β-cristobalite-type GeO2 (space group I-42d) | GGA-PBEsol | lowest ω_opt(Γ) (< 0 if imaginary): 140.3 cm^-1 | one-third of the trace of the high-frequency dielectric tensor: 2.793 | long-wavelength index of refraction (isotropic average): 1.671 | ne − no: 0.013 [experiment: GeO2 (P42/mnm): electronic permittivity = 4.4 (along c); GeO2 (amorphous): refractive index = 1.607 (at 589 nm); GeO2 (hexagonal, P3121): size of the birefringence = 0.04]
Fe6PtGe (space group P4/mmm, tetragonal) | GGA-PBEsol | cell volume per atom: 11.9 A^3/atom
BaMg2Ag3 (space group P4/mmm, tetragonal) | r2SCAN+rVV10 | cell volume per atom: 21.9 A^3/atom
MgCdSeTe (space group R3m), -2% biaxial strain in the (10-10) plane | HSE | theoretical bandgap: 1.79 eV
HgCd7S6Se2 (space group P3m1) | r²SCAN | cell volume per atom: 26.4 A^3/atom
C6H22Br4N2Sn (space group P-1, triclinic), pressurized to 1 GPa | PET-MAD-S 1.6+D3(BJ) (machine-learned potential) (remark: without LO-TO splitting) | ω_max(Γ): 3191 cm^-1
Pb3SnS2Se2 (space group Pmm2, orthorhombic) | GGA-PBEsol (remark: without LO-TO splitting) | ω_max(Γ): 197 cm^-1
Ti6NiAl (space group Pm-3, cubic) | GGA-PBEsol | cell volume per atom: 15.3 A^3/atom
ScPd2Ni (space group P4/mmm, tetragonal), ferromagnetically ordered | r²SCAN | net magnetization: 0.10 Bohr magnetons per atom
InSiO3 (space group P-31m), -1% uniaxial strain along [1-100] | evGW0@r2SCAN | theoretical bandgap: 4.41 eV
VS (space group P6_3mc, hexagonal), parallel magnetic moments | WC | net magnetization: 1.20 Bohr magnetons per atom
C8H6As2O2Te4 (space group P-1, triclinic), pressurized to 1.5 GPa | r2SCAN+D3(BJ) | N(E) within ~0.4 eV of EF: 0.115 states/eV per atom
CsBi2 (space group Fd-3m, cubic), fixed RbBi2 cell | GGA-PBEsol | theoretical bandgap: 0.00 eV [experiment: unstrained CsBi2 (Fd-3m): band gap = 0 eV (a metal, no gap)]
GeC (space group R3m, rhombohedral), fixed SiC cell | HSE | theoretical direct gap Eg,dir: 4.830 eV
Ba2AlSnAs (space group P21/m), on the lattice of Ba2GaSnAs | HSE | theoretical direct gap Eg,dir: 0.799 eV
LiGaGeSe4 (space group I-4, tetragonal) | GGA-PBEsol | formation energy from the elements: -0.61 eV per atom